Computed values

In experiments on Ca3LiO6Os (R-3c), the volume is 12.17 Å³/atom (290 K, diffraction).
Task: estimate the r2SCAN result for Ca₃LiO₆Os (space group R3̄c, No. 167).
Answer: volume 12 Å³/atom